Computed values

HISS gives Ag4O3 [I41/amd, #141] a near-Fermi-level density of states (DOS, window half-width ≈ 0.4 eV) of 0.298 states/eV per atom. r²SCAN gives Br3ClCsInRb2 [Pm, #6] (ε_biax = -1.6% in the (001) plane) an energy relative to the unstrained structure of 0.948 meV per atom and an avg. in-plane stress (+ = tension) of -0.236 GPa. rVV10 predicts that INZr [P4/nmm, #129] has a calculated direct gap Eg,dir of 1.750 eV. LDA (VWN) gives Cu6GaGe [P-6m2] (on the lattice of Cu6SnGe) a calculated E_gap of 0.0 eV. HSE06 gives CoO2Pt delafossite (ε_biax = +3% in the (10-10) plane) a calculated E_gap of 0.0 eV. When unstrained CoO2Pt (delafossite 3R, R-3m) is measured, the band gap is 0 eV (metallic, no gap). MACE-MPA-0 (machine-learned potential) gives Ga2SeTe2 [Imm2, #44] (ε_biax = +3% in the (001) plane) an energy relative to the unstrained structure of 8.922 meV per atom and an avg. in-plane stress (+ = tension) of 1.495 GPa. r²SCAN gives N2TaTi [Pmmn, #59] a volume of 10 Å³ per atom. MACE-MPA-0 (machine-learned potential) predicts that Cd5S4Te [P3m1] (on the lattice of Hg5S4Te) (remark: without LO-TO splitting) has a maximum zone-center phonon frequency (no LO-TO splitting) of 259 cm⁻¹. r²SCAN predicts that SnV2 [I4/mmm, #139] (at a pressure of 3 GPa) has a volume of 15 Å³ per atom. r²SCAN predicts that Sn5Ge4Si [Imm2] (at 6 GPa) (remark: without LO-TO splitting) has a maximum zone-center phonon frequency (no LO-TO splitting) of 372 cm⁻¹. LDA gives RbPt2Se3 [R-3m] a formation enthalpy of -0.6 eV atom⁻¹. PBEsol predicts that CN5Nb6 [Amm2, #38] has a volume of 11 Å³ per atom. PBEsol gives BeHg2STe2 [P63mc, #186] an incompressibility of 50 GPa. r²SCAN predicts that NbS2Se2Sn [P-3m1, #164] (remark: doubtful: it includes the strain energy of another functional's geometry) has a formation enthalpy of -0.7 eV atom⁻¹. HSE06 predicts that AuClRb2 [Cmcm, #63] (-1.2% uniaxial deformation along [010]) has a calculated direct gap Eg,dir of 0.776 eV, an energy relative to the unstrained structure of 0.377 meV per atom and a uniaxial stress (tension positive) of -0.272 GPa. HSE06 gives AuBiCsRb [Ama2, #40] (in the CsKAuBi lattice) a calculated E_gap of 1.5 eV.